crystal; symmetry; case; theory; remark; polycrystalline P-wave velocity [km/s]; polycrystalline shear wave velocity [km/s]; θD from the mean sound velocity [K]; experiment
monoclinic EuNi₂In₂; C2/m; -; r²SCAN; -; 3.671; 1.880; 229.4; -
monoclinic ScMo₂AlIn₃; Cm; -; GGA-PBEsol; -; 5.198; 2.854; 356.1; -
cubic Zr₆AgZn; Pm3̄; -; PET-OMat-S (machine-learned potential); -; 4.742; 2.614; 313.7; -
cubic UGe₃; Pm3̄m; -; MACE-MPA-0 (machine-learned potential); -; 4.256; 2.141; 267.8; -
Ti; Fm-3m; -; EAM (force field); -; 5.698; 2.771; 354.1; Ti (P63/mmc): longitudinal speed of sound 6100 m/s (typical value), transverse speed of sound 3.12 km/s, Debye temperature 430 K (approximate value)
Ca2CoAu3; C2/m; -; GGA-PBEsol; -; 3.630; 1.780; 223.0; -
cubic MgCoIrSn; F4̄3m; constrained to the MgRuIrSn lattice; MACE-MPA-0 (machine-learned potential); -; 4.096; 2.099; 278.1; -
cubic InAlO₃; Pm3̄m; -; GGA-PBEsol; -; 7.048; 3.759; 581.4; -
tetragonal chromium disilicide; P4/mmm; -; r²SCAN; not the ground state; 8.396; 5.045; 696.6; CrSi2 (P6222): Debye temperature 793 K (single crystal, from elastic constants, from the single-crystal elastic constants of Nakamura)
MgSr; Pm-3m; -; MACE-MPA-0 (machine-learned potential); -; 3.899; 2.341; 232.1; -
tetragonal Co₂PtPd; P4/mmm; -; GGA-PBEsol; -; 5.326; 2.911; 412.8; -
HfCo5; F-43m; -; PET-OMat-S (machine-learned potential); -; 4.882; 2.448; 351.5; -